Simulation summary

Compound, Symmetry, Case, lab value, Functional, Remark, Result
Cd4RbP2Sb, #166, -, -, HSEsol+SOC, -, calculated band gap 0.00 eV
CdLiRbO2, #12, -, -, r²SCAN, -, lowest optical phonon at the zone centre (negative if imaginary) 49.35 cm⁻¹; mean electronic relative permittivity 3.534; long-wavelength refractive index (mean over directions) 1.880
TlLi3I4, #65, -, -, r²SCAN+D3(BJ), -, mean electronic relative permittivity 4.340; long-wavelength refractive index (mean over directions) 2.083
NiIrZrSi2, #119, with the lattice vectors of ZrCoNiSi2, -, r²SCAN, -, mean distance to the nearest neighbour 2.370 Å; mean distance from the Ir site to its 4 nearest neighbours 2.284 Å
Cd3MnO4, #47, with the lattice vectors of MgCd3O4, -, HSEsol, -, largest spin moment on one atom 4.451 μB
CSn3, #156, -, -, r²SCAN, without LO-TO splitting, top optical phonon 591 cm-1
SnLu3C, #221, -, -, r²SCAN, -, energy of formation -0.81 eV/atom
Pb4SrSe2S3, #71, -, -, r²SCAN, -, mean distance from S to its 6 nearest neighbours 3.021 Å
CuAu-ordered InCuS2, #115, (100) plane strained biaxially by +2%, unstrained InCuS2 (I-42d): volume = 21.22 Å³/atom (diffraction), r²SCAN, -, volume 21.7 Å³/atom
Pt4NiAl3, #139, -, -, EAM (force field), doubtful: it relaxed to a cell whose proportions differ from the given one's by over 8%, volume 14.5 Å³/atom
GaInCu2O4, #12, -, -, HSE06, -, calculated smallest direct gap 2.172 eV
ordered Hf0.2Zr0.8, #71, (010) plane strained biaxially by -1%, -, WC, -, density of states within about 0.2 eV of the Fermi level 0.942 states/eV per atom
Ag2SrSi2, #139, -, -, r²SCAN+rVV10, doubtful: it includes the strain energy of another functional's geometry, energy of formation -0.32 eV/atom
CuPtNb, #187, -, -, HSE06, without LO-TO splitting, top optical phonon 244 cm-1
ZrGeO4, #65, -, ZrGeO4 (I41/a): volume = 10.41 Å³/atom (diffraction), TPSS, -, volume 11.4 Å³/atom
Ni3In, Pm-3m, -1.2% uniaxial strain along [001], -, MACE-MPA-0 (machine-learned potential), without LO-TO splitting, top optical phonon 234 cm-1